crystal & symmetry & method & result & measured \\
\hline
calcium tin arsenide (CaSnAs) & P4/nmm, tetragonal & PBEsol & V/N 26.3 Å3/atom & - \\
lithium calcium germanide (Li$_{2}$CaGe) & Fm-3m, cubic & r2SCAN & net magnetization 0.00 μB per atom & - \\
silver calcium yttrium sulfide (AgCa$_{2}$YS$_{4}$) & Cmmm, orthorhombic & r2SCAN & E$_{form}$ -2.00 eV atom⁻¹ & - \\
CsTiOF$_{3}$ & Pmmm, orthorhombic & r2SCAN+rVV10 & calculated bandgap energy 2.89 eV & - \\
thallium silver tin telluride (TlAgSnTe$_{2}$) & C2/m, monoclinic & r2SCAN+rVV10 & crystal density 7.76 g/cm³; cohesive energy 2.99 eV atom⁻¹; density of states at the Fermi level 0.093 per eV per atom & - \\
Tl3MoO4(HTeO3)·2H2O & P-1 & HSE06 & calculated direct band gap 3.80 eV; calculated electronic band gap E$_{g}$ with SOC included 3.30 eV & - \\
NbSbS2 & P63/mmc & r2SCAN+rVV10 & α$_{sol}$ (flat surface) 45 %; quasi-static Q$_{LSPR}$ (−ε$_{1}$/ε$_{2}$) at 633 nm 0.06; reflectance at 633 nm 52 %; visible light transmittance of a film 10 nm thick 33 %; reflectance difference between polarizations at 633 nm 12 points; second-largest principal plasma energy ħω_p as a fraction of the largest 1 & - \\
ScOCl & Pmmn, orthorhombic & r2SCAN, of the electrons alone, at long wavelengths & refractive index anisotropy (Δn) 0.182; RI 1.862 & - \\
hexagonal ZnTiO$_{3}$ & - & r2SCANh & net magnetization 0.00 μB per atom & - \\
mercury tin selenide (Hg$_{2}$SnSe$_{4}$) & Pc, monoclinic & HSE06 & V/N 29.5 Å3/atom & Hg2SnSe4 (I-4): volume = 27.55 Å³/atom (diffraction) \\
intermetallic Sr$_{2}$Hg & P4/mmm, tetragonal & PBEsol & ω$_{log}$ 6.7 meV; λ$_{ep}$⟨(ħω)²⟩ 15 meV² & - \\
cesium niobium tungsten oxide (CsNbWO$_{6}$) & Cc, monoclinic & r2SCAN & V/N 15.8 Å3/atom & - \\